Calculated properties

## ZrNi2Sn(10-10) slab (#194), 3.7 Å thin film
r²SCAN results
mean distance to the nearest neighbour: 2.414 Å
distance between the film's outermost nuclei: 2.393 Å
shortest distance between two atoms: 2.347 Å

## wurtzite manganese(II) telluride(11-20) slab (#186), 8.9 Å thin film
LDA results
remark: not the ground state
net magnetic moment: 2.47 μB per atom

## bismuth indate (#62), Tl_In defect, doped with 25% thallium
mTASK results
computed widest gap near the Fermi level: 2.767 eV
computed gap between filled and empty levels: 2.767 eV

## Pt8Al(100) slab (#139), 16.5 Å thin film
MEAM (force field) results
surface energy: 2.29 J/m²

## Sr11Ca (#123), V_Sr^× defect (site 2 of 5), 24-site supercell
LDA results
density of states within about 0.4 eV of the Fermi level: 1.516 states/eV per atom

## OsClBr3 (#9), Cl_Br^× defect (site 2 of 3), 30-site supercell
r2SCAN+rVV10 results
mean outward shift of the defect site's first shell of neighbours: -0.008 Å
largest shift of a host atom: 0.025 Å

## TlCoB2O6 (#148), Rh_Co defect, on 1 of 4 sublattice sites
r²SCAN results
lattice constant a: 4.720 Å
lattice constant c: 15.14 Å
mean distance from the doped site to its 6 nearest neighbours: 2.012 Å
change in volume per atom: 1.962 %

## CoPdAu2Ni3 (#44)
GGA-PBEsol results
lattice constant a: 2.699 Å
lattice constant b: 3.462 Å
lattice constant c: 19.48 Å
density: 13.42 g/cm³
mean distance to the nearest neighbour: 2.499 Å
mean distance from Pd to its 12 nearest neighbours: 2.727 Å

## CsZn4As3 (#123)
r²SCAN results
lattice constant a: 4.172 Å
lattice constant c: 10.70 Å
experimental value: a = 4.179, c = 10.571 Å (200 K, diffraction)

## Zr2Sn(100) slab (#129), 10.2 Å thin film
HSE06 results
computed band gap: 0.00 eV

## Sr2MgGa2As4 (#12)
GGA-PBEsol results
volume: 23.4 Å³ per atom

## BaIn2P2 (#12)
r²SCAN results
volume: 28.1 Å³ per atom
experimental value: BaIn2P2 (P21/m): volume 26.92 Å³/atom (90 K, diffraction)

## MgSc3Ni8 (#8), Pd_Ni defect (site 1 of 4), on 1 of 24 sublattice sites
r²SCAN results
density of states within about 0.4 eV of the Fermi level: 0.796 states/eV per atom

## Ti2VSn, thin (110)-oriented layer, thickness ≈ 12 Å, indices referred to the ordered cell, Si substituted for the outermost Sn
BEEF-vdW results
remark: doubtful: the cells may be in different spin or electronic states, so their differences needn't come from the stated change
density of states within about 0.2 eV of the Fermi level: 0.914 states/eV per atom

## Y3Si (Pnma), (010) surface, 13.6 Å film
LDA results
computed band gap: 0.00 eV

## NdFe2Si2(101) slab (#139), 3.7 Å thin film
GGA-PBEsol results
work function: 4.89 eV

## stannite Cu2HgSnTe4, P_Te defect, on 1 of 16 sublattice sites
HSE06 results
substitution energy: 1.11 eV

## NbWMo3(100) slab (#107), 11.1 Å thin film
r²SCAN results
density of states within about 0.2 eV of the Fermi level: 0.847 states/eV per atom

## KCuH2 (#12), V_H^× defect (site 1 of 2), 32-atom cell, μ_i = μ_i(pure element)
rMS-RPBEl results
remark: doubtful: it includes the strain energy of another functional's geometry
formation energy: 1.22 eV

## Mg2Cd2S3Te (R3m), neutral S vacancy (next to 3 Cd and 1 Mg), 32-atom cell, from the pure elements
PET-OMat-S (machine-learned potential) results
formation energy: 3.17 eV

## BaPd2Au(11-20) slab (#166), 11.6 Å thin film
HSE06 results
computed band gap: 0.00 eV

## LiV3O8 (P21/m), neutral O interstitial, 48-atom cell
GW (G0W0 from PBE) results
computed widest gap near the Fermi level: 2.449 eV
computed gap between filled and empty levels: 2.449 eV

## In2GaAs3 (#4), Ga_In^× defect (site 2 of 2), 24-site supercell
HISS results
computed widest gap near the Fermi level: 0.822 eV
computed gap between filled and empty levels: 0.822 eV

## Ti6CuAl5 (#65), Ti_Al^× defect (site 2 of 3), 36-site supercell
GGA-PBEsol results
density of states within about 0.4 eV of the Fermi level: 0.957 states/eV per atom